First-principles data

We ran PBEsol+DMFT on layered perovskite Sr2MoO4 (uniaxially strained by -1% along [001]) and found that its max. long-lived d moment (PM state) is 0.876 Bohr magnetons, its maximum instantaneous local moment of a d shell is 1.856 Bohr magnetons and its mass enhancement factor is 2.035.
When manganese diboride in No. 191 is calculated with vdW-DF-cx+SOC, the average DOS within approximately ±0.4 eV of the Fermi level is 0.283 states/eV per atom, the largest on-site spin moment is 2.139 Bohr magnetons and the maximum absolute site-resolved orbital moment m_orb is 0.007 Bohr magnetons. As measured, it has an ordered moment of 2.6 μB (powder, for Mn, neutron diffraction).
We ran vdW-DF-cx on In5As2Sb3 in No. 160 and found that its average DOS within approximately ±0.2 eV of the Fermi level is 0.049 states/eV per atom.
When TiRuPtAl in No. 119 is calculated with DFT-PBEsol, the average DOS within approximately ±0.2 eV of the Fermi level is 0.271 states/eV per atom, the mean carrier speed at the Fermi energy is 6.208 10⁵ m/s, the G_Hill is 105.6 GPa, the Hill-averaged Young's modulus is 273.8 GPa, the c11 is 332.6 GPa and the c12 is 181.2 GPa.
We ran MS1 on ZnS in P3m1 and found that its calculated electronic band gap is 2.7 eV. When ZnS (β (cubic)) is measured, the band gap is 3.6 eV (direct).
We ran DFT-PBEsol on CoReS4 in No. 65 and found that its volume per atom is 16 Å3/atom.
When ZrPtS4 in No. 10 (uniaxially strained by -1% along [001]) is calculated with PET-OMat-S+D3(BJ) (machine-learned potential), the volume per atom is 20 Å3/atom.
When C12H4I4O2S4 in No. 2 is calculated with DFT (LDA), the volume per atom is 15 Å3/atom. In the lab, it shows a volume of 17.76 Å³/atom (300 K, diffraction).
When Au5Ni4 in No. 12 (ferromagnetic order) is calculated with DFT-PBEsol, the formation energy from the elements is 0.1 eV per atom.
When BaPbGe2O6 in No. 225 is calculated with DFT-r2SCAN, the volume per atom is 12 Å3/atom.
We ran rVV10 on xenon in No. 194 (P = 4.5 GPa) and found that its volume per atom is 41 Å3/atom.
We ran DFT-PBEsol on BaFe2SnO6 in No. 123 and found that its volume per atom is 11 Å3/atom.
We ran DFT-HSE06 on Cs4Au2AsP in Amm2 (-0.8% uniaxial strain along [100]) and found that its longest center-to-vertex distance in the As coordination polyhedron is 2.512 Å.
We ran SevenNet-l3i5 (machine-learned potential) on Co4Pd3 in No. 166 (remark: without LO-TO splitting) and found that its highest Γ-point phonon frequency is 295 cm⁻¹.
We ran DFT-HSE06 on LuTi2Ir2 in I4/mmm and found that its formation energy from the elements is -0.9 eV per atom.
When ε-indium(II) selenide (uniaxially strained by +2.4% along [11-20]) is calculated with r2SCAN+D3(BJ), the volume per atom is 30 Å3/atom.
We ran GW (G₀W₀@HSE06) on Na2BiSbO4 in No. 5 and found that its calculated electronic band gap is 2.6 eV.
We ran SevenNet-0 (machine-learned potential) on Hf2Zr2O in No. 123 and found that its B_0 is 148 GPa.
When Ni2RuTaO6 in No. 146 is calculated with PET-OMat-S (machine-learned potential), the G_Hill is 80.00 GPa, the Hill-averaged Young's modulus is 210.6 GPa, the c11 is 290.5 GPa, the c12 is 136.9 GPa, the c13 is 151.3 GPa and the c33 is 260.0 GPa.
When Al2B3N5 in I-4m2 is calculated with MACE-MPA-0 (machine-learned potential), the formation energy from the elements is -1.0 eV per atom.
We ran r2SCAN+D3(BJ) on TiSnTaS6 in No. 146 and found that its volume per atom is 21 Å3/atom.
We ran vdW-DF2 on WPt6Ti5 in No. 65 (at the lattice parameters of WRu6Ti5) and found that its average DOS within approximately ±0.4 eV of the Fermi level is 0.977 states/eV per atom.
When metallic silver in No. 229 (uniaxially strained by +3.6% along [001]) is calculated with DFT-r2SCAN, the volume per atom is 17 Å3/atom. In the lab, unstrained Ag (Fm-3m) shows a volume of 17.05 Å³/atom (293 K, diffraction).
We ran DFT (LDA) on C7H8Se in P21 and found that its calculated electronic band gap is 2.9 eV.
We ran DFT-PBEsol on ZnPb4SeTe4 in No. 44 and found that its calculated electronic band gap is 0.2 eV.
When Sc5RhZn4 in P4/mmm is calculated with DFT-r2SCAN, the unit-cell parameter a is 3.293 Å, the c lattice constant is 16.70 Å, the density is 5.401 g cm⁻³ and the mean NN distance is 2.854 Å.
We ran DFT-r2SCAN on antifluorite Mg2Ge in Fm-3m (+1% biaxial strain in the (111) plane) and found that its volume per atom is 22 Å3/atom.
When SiH8 in I-4m2 (at 1 GPa) is calculated with DD-RSH-CAM, the calculated electronic band gap is 10.8 eV.
When InGaMgO4 in No. 160 is calculated with DFT (LDA), the CBM effective mass is 0.25 m_0.
When La3ScBiSb3 in No. 38 is calculated with DFT-PBEsol, the formation energy from the elements is -1.1 eV per atom.
We ran DFT-r2SCAN on Cs2AlInC4O12 in No. 2 (at the lattice parameters of Cs2AlGaC4O12) (remark: doubtful) and found that its CBM effective mass is 1.06 m_0.
We ran PET-OMat-S (machine-learned potential) on La2NiSb in Pnma (+2% uniaxial strain along [001]) and found that its volume per atom is 28 Å3/atom.